DFT results

hexagonal Sr2PtGaGe2 [P-6m2] by r2SCAN+rVV10, from the Fermi surface → average plasma frequency 3.60 eV
rhombohedral Zr3B2C2 [R-3m] by DFT (r2SCAN) → volumetric mass density 6.36 g/cm^3, E_hull (compound itself excluded from the hull) 37 meV per atom, E_coh per atom 7.37 eV/atom, DOS at the Fermi level 0.14 per eV per atom
trigonal Rb3Ta3V2O14 [P31m] by DFT (r2SCAN) → volume 14 Å³/atom
tetragonal Hg2SeBr2 [I-4m2] by HSE06+D3 → E_f -0.4 eV/atom
tetragonal HgCdGeTe4 [I-4] by DFT (r2SCAN) → minimum direct band gap in r2SCAN (starting point of the model) 0.56 eV
half-Heusler LiZnAs [F-43m] by hybrid DFT (HSE06) → calculated band gap 1.6 eV; vs experimental value: band gap = 1.51 eV (300 K, optical absorption edge)
monoclinic LaN2 [C2/c] by PBEsol with the coupling to phonons → Sommerfeld constant γ 5.09 mJ/(mol K²)
rhombohedral LuSF [R-3m] by hybrid DFT (HSE06) → calculated minimum direct band gap 4.46 eV
chalcopyrite cadmium germanium diphosphide by r2SCAN+rVV10 with independent particles and HSE06's gap, where absorption reaches 1 per μm → absorption onset (α = 1 μm⁻¹) 1.95 eV
chalcopyrite ZnGeP2 [I-42d] by DFT (r2SCAN) → high-frequency relative permittivity 10.57, frequency of the lowest-lying optic mode at the zone centre 102 cm^-1, highest Γ-point phonon frequency including LO–TO splitting 401 cm^-1; vs experimental value: electronic permittivity = 10.07 (chalcopyrite)
orthorhombic BaYCuTe3 [Cmcm] by DFT (r2SCAN) → maximum eigenvalue of the hole effective-mass tensor 0.952 m_0, energy separation between the highest and second-highest valence bands at the VBM k-point 0.05 eV, conduction-band complexity factor 1.2
cubic NaLuSi [F-43m], temperature: 300, grain: 50 by DFT (r2SCAN) → 4-phonon to total scattering rate ratio for heat-carrying modes (phonon BTE, r2SCAN, 300 K) 9 %, phonon mean free path at 50% cumulative lattice thermal conductivity at 300 K (BTE, r2SCAN) 212.3 nm, fraction of bulk lattice thermal conductivity retained at a grain size of 50 nm at 300 K (r2SCAN) 26 %
orthorhombic RuBr2F [Immm] by optB86b-vdW (remark: the magnetic order is undecided) → site magnetic moment (max.) 0.58 Bohr magnetons, μ_0M 0.13 T, absolute spin polarisation at the Fermi level 100 %, energetic preference for ferromagnetism over the lowest-lying alternative ordering 1 meV per magnetic atom
orthorhombic Sr3TiNb2O10 [Cmcm] by hybrid DFT (HSE06) → calculated minimum direct band gap 3.27 eV
GaAl2AsSe3 [Pmm2] by r2SCAN+rVV10 → volume 24 Å³/atom
tetragonal AgGaSiSe4 [I-4] by DFT (r2SCAN) → calculated minimum direct band gap 1.26 eV
orthorhombic GaAsO4 (gallium(III) arsenate) [C2221], gap: G0W0 by the Bethe-Salpeter equation (on r2SCAN's bands) → BSE-calculated electron–hole binding energy of the lowest-lying spin-singlet exciton 1.092 eV, splitting between the lowest singlet and the lowest bright exciton 737 meV, splitting between the lowest singlet and the first non-dark singlet 441 meV, total oscillator strength f_tot of the first bright exciton 2.18 per nm³, first bright exciton's oscillator strength in its most strongly absorbed polarisation 6.5 per nm³, exciton singlet–triplet splitting 372.1 meV
hexagonal LaCuCd(20-21) slab [P-62m] by DFT-PBEsol → surface energy per unit area 1.0 J m⁻²
AuCl [P42/ncm] by r2SCAN+rVV10 → E_f -0.3 eV/atom; vs experimental value: AuCl (I41/amd): formation enthalpy = -0.182 eV/atom (298 K)
NaSrP [Pnma] by DD-r2SCANH with spin-orbit coupling → calculated band gap 2.6 eV
orthorhombic TaNbSn [Fdd2] by DFT (r2SCAN) → volume 19 Å³/atom
triclinic Tl3In2F7 [P1] by optB86b-vdW → E_f -2.1 eV/atom
rhombohedral Ba2PCl [R-3m] by r2SCAN+rVV10 → mean refractive index change per unit pressure 33.94 10⁻³ per GPa, maximum stress-optic constant C 21.3 per TPa, maximum M_2 (longitudinal acoustic mode) 84.29 10⁻¹⁵ s³/kg, largest Brillouin scattering figure of merit n⁷p²/ρv 1227.5 10⁻⁹ m² s/kg
monoclinic RbKWO4 [C2/m] by DFT (r2SCAN) → volumetric mass density 4.57 g/cm^3, E_hull (compound itself excluded from the hull) 6 meV per atom, E_coh per atom 5.35 eV/atom
rhombohedral Bi(HCO2)3 [R3m] by hybrid DFT (HSE06) → calculated band gap 5.0 eV
hexagonal KBaP [P63/mmc] by r2SCAN+rVV10 → volumetric mass density 3.72 g/cm^3, E_coh per atom 3.14 eV/atom
tetragonal YCoGa5 [P4/mmm] by DFT (r2SCAN) → shear modulus 61 GPa, Young's modulus 152 GPa
orthorhombic SbSeBr (antimony selenide bromide) [Pnma] by HSE06+D3 → calculated band gap 1.8 eV; vs experimental value: band gap = 1.84 eV (SbSI type)
orthorhombic SrZnSnSe4 [I222] by an optimally tuned hybrid (PBE-based) → optimally tuned α_SR 32.4 %, Wannier spread Ω of the orbital used for tuning 2.40 Å²
Rb4CdSbCl3 [Pmn21] by hybrid DFT (HSE06) → calculated minimum direct band gap 1.03 eV, calculated E_g^SOC 1.00 eV, volumetric mass density 3.28 g/cm^3, E_hull (compound itself excluded from the hull) 29 meV per atom
triclinic Sc2Mo3GaSi3 [P-1] by DFT-PBEsol → mean linear thermal expansion coefficient at 300 K (full QHA, PBEsol) 7.4 ×10⁻⁶ K⁻¹, PBEsol percentage of the other modes' thermal expansion cancelled at 300 K by phonons that stiffen on expansion 0.0 %
orthorhombic Ba2PdCd [Amm2] by DFT-PBE → magnetic moment 0.0 Bohr magnetons per atom